Calculated properties

[r2SCANh] Ac2TiO2N2 (space group Imm2): ΔH_f = -2.6 eV/atom
[r2SCAN] Mn₂KSb₂ (space group #139): maximum atomic magnetic moment μ_max = 4.08 Bohr magnetons, magnetisation μ_0M = 0.00 T, modulus of the electron spin polarization P(E_F) = 0.0 %, E(lowest non-FM order) − E(FM) = -143.1 meV per magnetic atom
[r2SCAN+rVV10] Ra2BaTiS5 (space group Fmmm): mass density = 5.15 g/cm^3, formation energy with respect to competing phases = 2 meV/atom, cohesive energy = 5.06 eV/atom
[PBE] CrLaSrO₄ (space group #107): mass density = 6.06 g/cm^3, formation energy with respect to competing phases = -23 meV/atom, cohesive energy = 5.99 eV/atom
[r2SCAN+D4] PH₅Cl₄ (space group #9): calculated bandgap energy = 5.4 eV
[r2SCAN+rVV10] CrRbS₂ (space group #166): ΔH_f = -1.2 eV/atom
[PBEsol+DMFT at 600 K, paramagnetic] CuLa₂O₄ (space group #64), double counting: following, kelvin: 600: largest PM-state long-lived site magnetic moment along one axis calculated with DMFT = 0.8 Bohr magnetons, largest DMFT instantaneous local moment m_inst along the spin quantisation axis = 0.92 Bohr magnetons
[r2SCAN] CoCsCl₃ (space group #194): mean atomic volume = 27 Å^3/atom; vs experimental value: volume = 27.09 Å³/atom (diffraction)
[diffusion Monte Carlo on cohesion (with LDA's fixed nodes, against r2SCAN)] rhombohedral AlLiK₂F₆ (space group #166): DMC correction to the cohesive energy = 0.02 eV/atom
[r2SCAN+rVV10] IrRuNa₂O₆ (space group #148): maximum atomic magnetic moment μ_max = 1.39 Bohr magnetons, magnetisation μ_0M = 0.00 T
[r2SCAN] Sn₃Rh₂CoGd₃ (space group #189): mass density = 9.69 g/cm^3, formation energy with respect to competing phases = 40 meV/atom, cohesive energy = 4.91 eV/atom, electronic density of states at the Fermi level N(E_F) = 0.49 per eV per atom
[r2SCAN+rVV10] Li2CdCl4 (space group Cm): ΔH_f = -1.8 eV/atom
[r2SCAN+U] WCrCl₆ (space group #149): mean atomic volume = 25 Å^3/atom
[r2SCAN] Hf2Zr (space group P-62m): mean atomic volume = 23 Å^3/atom
[PBE] FeO₂H (space group #19): mean atomic volume = 14 Å^3/atom; vs experimental value: FeO2H (Cmc21): volume = 9.31 Å³/atom (diffraction)
[r2SCAN+rVV10] Mg2Al2SbSe5 (space group P-3m1): mass of selenium liberated in step 1 relative to initial sample mass = 19.1 %
[r2SCAN+rVV10] Cu2BeGeTe4 (space group I-4): ΔH_f = -0.2 eV/atom
[r2SCAN] Bi₃O₆B (space group #148): mass density = 8.18 g/cm^3, formation energy with respect to competing phases = 50 meV/atom, cohesive energy = 4.60 eV/atom
[r2SCAN] Al₂PdTi₃ (space group #166): mass density = 5.14 g/cm^3, formation energy with respect to competing phases = 38 meV/atom, cohesive energy = 4.70 eV/atom, electronic density of states at the Fermi level N(E_F) = 0.60 per eV per atom
[r2SCAN] TiAgF₅ (space group #44): ΔH_f = -2.9 eV/atom
[r2SCAN+U] VOsLi₂O₆ (space group #34): maximum atomic magnetic moment μ_max = 1.13 Bohr magnetons, magnetisation μ_0M = 0.00 T, E(lowest non-FM order) − E(FM) = -66.4 meV per magnetic atom
[PBE] Al₂LiC₂ (space group #164): ΔH_f = 0.1 eV/atom
[r2SCAN] Mg3VO4 (space group P21/m): maximum atomic magnetic moment μ_max = 2.12 Bohr magnetons, magnetisation μ_0M = 0.00 T, E(lowest non-FM order) − E(FM) = -258 meV per magnetic atom
[r2SCAN] Fe₃Mn (space group #123): ΔH_f = 0.1 eV/atom
[r2SCAN] Na₂K₆OSe (space group #225): ΔH_f = -0.6 eV/atom
[r2SCAN] V₂MgO₅ (space group #63): mass density = 3.40 g/cm^3, formation energy with respect to competing phases = 32 meV/atom, cohesive energy = 5.89 eV/atom
[PBE] V₃S₄ (space group #12): magnetic moment per atom = 0.0 μ_B/atom
[r2SCAN] Ga₃Ba₂Si (space group #187): mean atomic volume = 28 Å^3/atom
[r2SCAN] Os₂CrMnO₅F₃ (space group #31): B_0 = 176 GPa
[r2SCAN] CuPtPd₂ (space group #131): mass density = 13.71 g/cm^3, formation energy with respect to competing phases = 32 meV/atom, cohesive energy = 4.51 eV/atom, electronic density of states at the Fermi level N(E_F) = 1.08 per eV per atom
[PBE] Cs2Hf2O5 (space group Fddd): mass density = 5.98 g/cm^3, formation energy with respect to competing phases = 116 meV/atom, cohesive energy = 5.99 eV/atom
[r2SCAN+rVV10] KAuO2 (space group Immm): B_0 = 40 GPa